r2SCAN run on MgHfO3 (R-3) finished: volume = 11.5 Å³ per atom
HSE06 run on tetragonal MgTi2Ir3 (P4/mmm, no. 123) finished: volume = 14.9 Å³ per atom
PBEsol run on monoclinic ordered Cd0.5Hg0.5Se0.75Te0.25 (Pm, no. 6) finished: volume = 29.9 Å³ per atom
PBEsol run on WNi4 (R-3m) finished: volume = 11.8 Å³ per atom [experimental value: WNi4 (I4/m): volume 11.67 Å³/atom (diffraction)]
rVV10 run on monoclinic Ta2O5 (C2/m, no. 12) (remark: doubtful) finished: volume = 14.3 Å³ per atom [experimental value: Ta2O5 (Pmmm): volume 12.73 Å³/atom (diffraction)]
LDA run on rhombohedral TlPF6 (R-3m, no. 166), +0.8% (0001) biaxial strain finished: volume = 13.5 Å³ per atom [experimental value: unstrained TlPF6 (Pa-3): volume 15.64 Å³/atom (diffraction)]
BEEF-vdW run on tetragonal Nb2IrPt5 (I4/mmm, no. 139), uniaxially strained by -1% along [100] finished: volume = 15.9 Å³ per atom
rSCAN run on orthorhombic Pt2CuZn (Cmmm, no. 65) finished: volume = 13.8 Å³ per atom
PBEsol run on rhombohedral ordered Sn0.5Ge0.5S0.25Se0.75 (R3m, no. 160) (remark: doubtful: it relaxed to a cell whose proportions differ from the given one's by over 8%) finished: volume = 23.4 Å³ per atom
r2SCAN run on NbNiPt2 (Pmmn) finished: volume = 14.5 Å³ per atom
PET-OMAD-S (machine-learned potential) run on tetragonal AuAgSn (P4/nmm, no. 129) finished: volume = 19.8 Å³ per atom
HSE06 run on orthorhombic ordered K2Si0.5Ge0.5Sb2 (I222, no. 23) finished: volume = 37.0 Å³ per atom
r2SCAN run on ThSi2-type YSi2 (I41/amd, no. 141), uniaxially strained by -1.5% along [100] finished: volume = 19.2 Å³ per atom [experimental value: unstrained YSi2 (P6/mmm): volume 17.53 Å³/atom (diffraction)]
HSE06 run on tetragonal Ta10VMo (I4/mmm, no. 139) finished: volume = 17.5 Å³ per atom
PET-MAD-S 1.6+D3(BJ) (machine-learned potential) run on cubic YGaF6 (Fm-3m, no. 225), -2% (001) biaxial strain finished: volume = 16.1 Å³ per atom
r2SCAN run on orthorhombic ordered Hf0.75Zr0.25N (Pmm2, no. 25) finished: volume = 11.7 Å³ per atom
PBEsol run on rhombohedral ordered Rb0.8K0.2H (R-3m, no. 166), -3% (0001) biaxial strain finished: volume = 24.1 Å³ per atom
HSE06 run on monoclinic SrCaCdTeO6 (Cm, no. 8) finished: volume = 13.4 Å³ per atom
LAK run on orthorhombic Ru4Al3Si (Pmmm, no. 47) finished: volume = 13.3 Å³ per atom
N12 run on Hg7Se2Te5 (R3m) finished: volume = 33.7 Å³ per atom
PBEsol run on β-Co2As2O7 (C2/m, no. 12), pressure: 10 GPa finished: volume = 10.8 Å³ per atom [experimental value: Co2As2O7 (P-1) at ambient pressure: volume 11.81 Å³/atom (295 K, diffraction)]
HISS+SOC run on tetragonal ordered CuIn0.5Ga0.5Se2 (I-4, no. 82) finished: volume = 23.2 Å³ per atom
PBEsol run on orthorhombic ordered Hg0.2Zn0.8S0.8Se0.2 (Imm2, no. 44) finished: volume = 20.9 Å³ per atom
PET-OMAD-S (machine-learned potential) run on rhombohedral Sc2In2YN5 (R-3m, no. 166) finished: volume = 12.3 Å³ per atom
optB88-vdW run on Au2Te2Se (C2/m) finished: volume = 24.9 Å³ per atom
LDA run on cubic Sr3GaO (Pm-3m, no. 221) finished: volume = 25.1 Å³ per atom
SOGGA run on ZnSe, uniaxially strained by +1.5% along [001] finished: volume = 22.2 Å³ per atom [experimental value: unstrained ZnSe (F-43m): volume 22.55 Å³/atom (diffraction)]
optPBE-vdW run on orthorhombic BeZn2S3 (Imm2, no. 44) finished: volume = 18.3 Å³ per atom
PET-OMat-S (machine-learned potential) run on alpha-Ga2O3 finished: volume = 10.1 Å³ per atom [experimental value: Ga2O3 (C2/m): volume 10.44 Å³/atom (273 K, diffraction)]
LDA run on zircon-type LuVO4 (I41/amd, no. 141) finished: volume = 12.3 Å³ per atom [experimental value: volume 12.80 Å³/atom (298 K, diffraction)]
PBEsol run on rhombohedral CdZn5Se6 (R3m, no. 160) finished: volume = 23.3 Å³ per atom
r2SCAN run on hexagonal BaPdO3 (P63mc, no. 186) finished: volume = 15.1 Å³ per atom